Computed values

Na2HgSiTe4 [I-4, No. 82] by a fit to the RPA's screening (on r2SCAN's bands) -> screening parameter 1.06 Å⁻¹
Y3Al5O12 garnet by r2SCAN -> energy of the next band above the CBM at the same k-point, relative to the CBM 0.28 eV, smallest separation ΔE_min to the next band for near-edge hole states 0.00 eV, hole effective mass in the lightest direction 3.50 mₑ, maximum eigenvalue of the hole effective-mass tensor 3.50 mₑ, energy separation between the VBM and the opposite-spin valence band edge 0.00 eV, vertical energy spacing from the valence band edge to the next band below 0.00 eV
Sr3CaGe8(10-10) [R32, No. 155] by r2SCAN -> surface energy per unit area 0.65 J m-2
V3Mn2Ru [P4/mmm, No. 123] by OFR2 -> magnetization M 0.00 μ_B/atom
CaVO2 [R-3m, No. 166] by Boltzmann equation in r2SCAN+U -> off-diagonal share of the phonon thermal conductivity at 300 K in an r2SCAN+U BTE calculation 0.00 %, average phonon linewidth-to-frequency ratio at 300 K from the Boltzmann transport equation with r2SCAN+U 0.70 %
Cu3SbTe4 [I-42m, No. 121] by r2SCAN (remark: without scattering by electrons; metallic, and in good metals electrons carry most of the heat; the lattice part leaves out scattering by electrons, so may be too high) -> a-axis lattice thermal conductivity at 300 K (r2SCAN, phonon BTE) 6.32 W/m-K, BTE-calculated b-direction phonon thermal conductivity κph at 300 K in r2SCAN 6.32 W/m-K, c-axis lattice thermal conductivity at 300 K from the Boltzmann transport equation with r2SCAN 5.10 W/m-K, average lattice thermal conductivity κL at 300 K without isotope scattering (Boltzmann transport equation, r2SCAN) 5.99 W/m-K, r2SCAN Boltzmann-transport lattice thermal conductivity κl along the best-conducting direction at 300 K 6.32 W/m-K [experiment: Cu3SbTe4 (phase not stated): thermal conductivity 5 W/(m K) (300 K)]
Sc2GaTe [P63/mmc] by r2SCAN -> cell volume per atom 23.8 A^3/atom
Mg2CdO3 [Immm, No. 71] by r2SCAN+rVV10 -> formation energy from the elements -2.37 eV atom⁻¹
HfTi3 [P63/mmc, No. 194] by r2SCAN, for the best-conducting or the mean polarisation (remark: above a zero of ε1 at 0.51 eV that is too damped to count) -> lowest plasmon energy for the most conductive or the average polarisation 9.53 eV
LuVO3 perovskite by HSE06, on the structure from r2SCAN+U -> electronic dielectric constant 4.70
MnAl3 [I4/mmm, No. 139] by revTPSS -> magnetization M 0.45 μ_B/atom
B1 ZrN by G₀W₀@r2SCAN -> reduction in band dispersion at EF by G₀W₀ corrections to r²SCAN -1 %, occupied quasiparticle bandwidth from one-shot GW on r2SCAN 8.00 eV, quasiparticle renormalization factor Z at EF from G₀W₀ on top of r²SCAN 0.745
Cu2CdGeTe4(001) [I-42m, No. 121] by r2SCAN+rVV10 -> surface energy per unit area 0.45 J m-2
AlSiO3 [P-31m], (10-10) surface by r2SCAN+rVV10 -> surface energy per unit area 1.73 J m-2
CaRuO4 [Pbcn] by r2SCAN -> bulk modulus B 86 GPa
V3N2 [R-3c, No. 167] by r2SCAN -> formation energy from the elements -1.16 eV atom⁻¹
LiPrGe [P4/nmm] by r2SCAN (remark: 4f moments left out) -> magnetization M 0.00 μ_B/atom
GaCrO3(40-1) [C2/m, No. 12] by r2SCAN -> surface energy per unit area 1.19 J m-2
BaCu3As2 [C2/m, No. 12] by r2SCAN -> cell volume per atom 19.4 A^3/atom
K2CdGeTe4 [I-42m, No. 121] by r2SCAN+rVV10 -> formation energy from the elements -0.73 eV atom⁻¹
zincblende AlAs by HSEsol -> cell volume per atom 22.6 A^3/atom [experiment: volume 22.67 Å³/atom (diffraction)]
hexagonal delafossite YCuO2, temperature: 300, mass of: Y, mass: 175.0 by Boltzmann equation in r2SCAN, with Y's mass set to 175 -> relative coherence contribution to the lattice thermal conductivity at 300 K (BTE, r2SCAN, one element's mass changed) 0.97 %, four-phonon contribution to the total scattering rate of heat-carrying phonons at 300 K with one element's mass modified (BTE, r2SCAN) 11.2 %, mean free path Λ50 at which the normalized cumulative κ_lat reaches 0.5 (r²SCAN BTE, one element's mass modified, T = 300 K) 164.3 nm, κL along a at 300 K (BTE, r2SCAN, one element's mass modified) 19.54 W/m-K, phonon thermal conductivity along the b axis at T = 300 K from r²SCAN Boltzmann transport calculations with the mass of one atomic species modified 19.54 W/m-K, κph ∥ c (300 K, phonon BTE, DFT-r2SCAN, modified mass for one element) 21.08 W/m-K
CaHo2Zn3 [P4/mmm, No. 123] by r2SCAN -> cell volume per atom 22.6 A^3/atom
Rb4BaF5 [I4/m] by r2SCAN, from the Fermi surface -> average plasma frequency 1.33 eV
wurtzite InP by r2SCAN+rVV10 with the gap of HSE06, with independent particles -> k (film, λ = 365 nm) 0.74, film refractive index at 365 nm 4.00
RaZn2O3(011) [Immm, No. 71] by r2SCAN -> valence band maximum below the vacuum level 3.61 eV
Ag6SnWS8 [F-43m, No. 216] by r2SCAN -> modulus of rigidity 7 GPa, E 20 GPa
Ca2InN [Cmcm, No. 63] by r2SCAN, with independent particles -> k (film, λ = 193 nm) 1.11, film refractive index at 193 nm 1.15
CuMg2InSe4 [Cm, No. 8], gap: HSE06, wavelength: 2000, height: 400 by r2SCAN with the gap of HSE06, with independent particles -> n_max at 2000 nm 2.60
CaY2O2 [I4/mmm] by r2SCAN+rVV10 -> reflectance difference between polarizations at 633 nm 10 points, mean interband contribution to Im ε between 800 and 2500 nm 6.1, ⟨σ_abs⟩/V over the 700–1350 nm band for a small sphere in H₂O 22.6 μm² per μm³, ⟨σ_abs⟩/V over the 400–700 nm band for a small sphere in H₂O 39.2 μm² per μm³
Sc2GeTe4 [C2/m, No. 12], temperature: 600, bands: hse06, carriers: holes, doping: 19 by perturbation theory (r2SCAN) -> AMSET input high-frequency relative permittivity 15.2
Pb2O3 [P21/c] by PBEsol -> pressure derivative of the highest zone-centre vibrational frequency 7.53 cm⁻¹ per GPa, mode Grüneisen parameter γi for the highest zone-centre optical mode 1.05, dω/dP of the highest Raman-active mode 7.53 cm⁻¹ per GPa, lowest mode Grüneisen parameter among Γ-point phonons above 50 cm⁻¹ -0.69, bulk modulus K under hydrostatic loading 76 GPa, maximum zone-center phonon frequency without the nonanalytic correction 546 cm-1